Simulation summary

ClLaO [P4/nmm] by PET-MAD-S 1.6+D3(BJ) (machine-learned potential) => V/N 19.2 Å³ per atom [expt.: volume = 19.46 Å³/atom (diffraction)]
KS2Sb [R-3m] by DFT-r2SCAN => V/N 26.1 Å³ per atom
CdS [P63/mmc], +1% uniaxial strain along [11-20] by DFT-PBEsol => V/N 20.1 Å³ per atom [expt.: unstrained CdS (F-43m): volume = 24.81 Å³/atom (diffraction)]
CuAu-ordered In0.5Ga0.5Sb [P-4m2] by RPBE => V/N 34.2 Å³ per atom
Bi2MgO6Ti [R3], -0.8% biaxial strain parallel to (0001) by PET-OMat-S (machine-learned potential) => V/N 12.8 Å³ per atom
YScBN3 [Pm] by DFT-r2SCAN => V/N 12.9 Å³ per atom
CuAlO2 [I-42d], +0.8% biaxial strain in the (001) plane by rigid-ion Morse (force field) => V/N 9.3 Å³ per atom [expt.: unstrained CuAlO2 (R-3m): volume = 10.04 Å³/atom (diffraction)]
wurtzite AlN [P63mc], +2.4% uniaxial strain along [0001] by DFT-PBEsol => V/N 10.6 Å³ per atom [expt.: unstrained AlN (P63mc): volume = 10.43 Å³/atom (diffraction)]
Sr2HfZrO6 [Amm2] by DFT-PBE => V/N 14.4 Å³ per atom
BeCd4Se2Te3 [Cm] by DFT-PBEsol => V/N 28.8 Å³ per atom
CHf2MoN2 [Imm2] by PW91 => V/N 11.6 Å³ per atom
AlO7ScSi2 [C2], -0.75% biaxial strain parallel to (100) by SevenNet-l3i5 (machine-learned potential) => V/N 10.6 Å³ per atom
CLi [Fm-3m] by DFT-PBEsol => V/N 9.3 Å³ per atom [expt.: CLi (Immm): volume = 11.99 Å³/atom (diffraction)]
MgO4Sn3 [P4mm] by rVV10 => V/N 18.3 Å³ per atom
LaN3Sc2 [P-3m1] by DFT-r2SCAN => V/N 13.6 Å³ per atom
B20 CoGe [P213] by vdW-DF => V/N 13.3 Å³ per atom